PBEsol predicts that monoclinic Zn$_{2}$Ge$_{2}$P$_{3}$Sb (space group C2) (uniaxially strained by -3.6% along [010]) has a volume per atom of 21.3 Å³/atom. PBEsol predicts that tetragonal ZnInGe (space group P4/nmm) has a volume per atom of 19.9 Å³/atom. r2SCAN gives orthorhombic LiZnP (space group Cmc2$_{1}$) a volume per atom of 15.0 Å³/atom. Measurements on LiZnP (F-43m) find a volume of 16.08 Å³/atom (diffraction). WC predicts that trigonal GaAl$_{5}$SbAs$_{5}$ (space group P3m1) (-1.5% (0001) biaxial strain) has a volume per atom of 23.4 Å³/atom. HSE06 gives orthorhombic GaAl$_{3}$P$_{3}$As (space group Amm2) a volume per atom of 21.1 Å³/atom. PBEsol gives orthorhombic CdVAlO$_{4}$ (space group Imma) a volume per atom of 11.0 Å³/atom. LDA gives cubic CaPdF$_{6}$ (space group Fm-3m) (+3% (111) biaxial strain) a volume per atom of 17.0 Å³/atom. Experimentally, unstrained CaPdF6 (R-3) has a volume of 14.18 Å³/atom (diffraction). HSE06 gives Y3AsBi2 (space group P-3m1) a volume per atom of 28.9 Å³/atom. HSE06 predicts that chalcopyrite ZnGeP2 (space group I-42d) (-0.5% biaxial strain in the (110) plane) has a volume per atom of 20.0 Å³/atom. In experiments on unstrained ZnGeP2 (I-42d), the volume is 20.05 Å³/atom (diffraction). PBEsol gives Mg7HgO8 (space group Pmmm) a volume per atom of 10.1 Å³/atom. PBEsol gives hcp In a volume per atom of 25.8 Å³/atom. In experiments on In (I4/mmm), the volume is 26.02 Å³/atom (diffraction). PBEsol predicts that trigonal Sc$_{2}$HfIr$_{2}$ (space group P-3m1) (uniaxially strained by +0.75% along [11-20]) has a volume per atom of 19.4 Å³/atom. MACE-MPA-0+D3(BJ) (machine-learned potential) gives monoclinic InSbSeTe$_{2}$ (space group C2/m) (uniaxially strained by +2% along [010]) a volume per atom of 29.7 Å³/atom. r2SCAN gives MgZnO2 (space group Pmmn) (at 8 GPa) a volume per atom of 9.1 Å³/atom. GFN1-xTB (tight binding) gives rhombohedral In$_{4}$NP$_{2}$As (space group R3m) a volume per atom of 24.4 Å³/atom. PBEsol predicts that CaAuSi2 (space group P63/mmc) has a volume per atom of 19.8 Å³/atom.